MgNiO2 (I4_1/amd) / DFT (LDA) (remark: not the ground state; doubtful: it includes the strain energy of another functional's geometry) / E_f: -1.93 eV per atom
Mg2SbH (P4/nmm) / DFT (PBEsol) / lowest optical phonon frequency at Γ (imaginary shown as negative): -58.33 1/cm
Hf2Si (I4/mcm), under uniaxial strain of +2% in the [110] direction / PET-MAD-S 1.6 (machine-learned potential) / strain-induced change in total energy: 4.456 meV/atom / σ (uniaxial, tension positive): 3.874 GPa
SrSnS3 (Pnma) / DFT (r2SCAN) (remark: without LO-TO splitting) / maximum zone-center phonon frequency (no LO-TO splitting): 329 1/cm
BaRhPO6 (P312) / DFT (LDA) / largest on-site spin moment: 0.000 Bohr magnetons
ZrCoNiSi2 (I-4m2) / PBEsol+DMFT / largest long-lived d-shell local moment in the paramagnetic state: 0.386 Bohr magnetons / highest instantaneous on-site magnetic moment of the d electrons: 1.379 Bohr magnetons / quasiparticle mass enhancement factor m*/m_b: 1.466
Cs2CaH2F2 (I4/mmm), at a pressure of 4 GPa / BEEF-vdW / lowest optical phonon frequency at Γ (imaginary shown as negative): 55.86 1/cm
hexagonal HgO, +4.5% equibiaxial strain in (11-20) / BLYP+D3 (remark: without LO-TO splitting) / maximum zone-center phonon frequency (no LO-TO splitting): 510 1/cm
W2InGaO8 (Imm2), at a pressure of 1.5 GPa / DFT (r2SCAN) / maximum first-shell O–neighbour separation r_max: 2.178 Å / volumetric change: -0.682 %
Cs2CaCl4 (I4/mmm) / DFT (r2SCAN) (remark: without LO-TO splitting) / maximum zone-center phonon frequency (no LO-TO splitting): 288 1/cm
TiPt2Se4Te2 (P-3m1), under uniaxial strain of -2% in the [11-20] direction / r2SCAN+D3(BJ) / average volume per atom: 22.8 A^3/atom
PdPtNi2 (P4/mmm) / r2SCAN+SOC / near-Fermi-level density of states (DOS, window half-width ≈ 0.2 eV): 1.202 states/eV per atom / largest on-site spin moment: 0.897 Bohr magnetons / magnitude of the largest atomic orbital magnetic moment: 0.119 Bohr magnetons
Ni3In (Pm-3m), +2.4% uniaxial strain along [001], other dimensions held / AM05 / net magnetic moment μ: 0.18 μB per atom
BaInFeF6 (P3m1) / r2SCAN-L / net magnetic moment μ: 0.56 μB per atom
Cd5ZnSSe5 (R3), +0.5% equibiaxial strain in (0001) / hybrid DFT (HSE06) / average volume per atom: 27.5 A^3/atom
GeSi3C4 (P-4m2), under uniaxial strain of -1.5% in the [001] direction / DFT (PBEsol) (remark: without LO-TO splitting) / maximum zone-center phonon frequency (no LO-TO splitting): 891 1/cm
TiPtZnIn (F-43m) / MACE-MPA-0 (machine-learned potential) / isotropic shear modulus μ (Hill approximation): 24.06 GPa / isotropic Young's modulus in the Voigt–Reuss–Hill (VRH) scheme: 68.26 GPa / elastic modulus C11: 142.1 GPa / elastic modulus C12: 138.8 GPa / elastic modulus C44: 72.37 GPa / Poisson's ratio (Hill): 0.419
Rb4Au4Se2TeS (Imm2), at a pressure of 6 GPa / r2SCAN0 / calculated minimum vertical band gap: 3.971 eV
CdSn3 (I4/mmm) / DFT (r2SCAN) / E_f: 0.21 eV per atom
RhIn2 (P4/mmm) / hybrid DFT (HSE06) / average band velocity magnitude at E_F: 9.000 10⁵ m/s
LiAlI4 (I-4), -1% equibiaxial strain in (100) / TM (remark: doubtful: the cell may not be fully relaxed) / strain-induced change in total energy: 1.240 meV/atom / average in-plane stress (σ_xx + σ_yy)/2 (tensile > 0): -0.072 GPa
Mo2SSe2Te (Pm), -2% biaxial strain in the (001) plane / LDA (VWN) / calculated minimum vertical band gap: 1.188 eV
MgO (R3m) / v2-sregTM / calculated VBM–CBM gap: 3.70 eV; vs lab value: MgO (Fm-3m): band gap 7.8 eV
MnNiIrPt (Pmmm), on the lattice of VNiIrPt / DFT (PBEsol) / near-Fermi-level density of states (DOS, window half-width ≈ 0.2 eV): 1.052 states/eV per atom / average band velocity magnitude at E_F: 3.084 10⁵ m/s / degree of spin polarisation around E_F: 39.37 % / largest on-site spin moment: 3.057 Bohr magnetons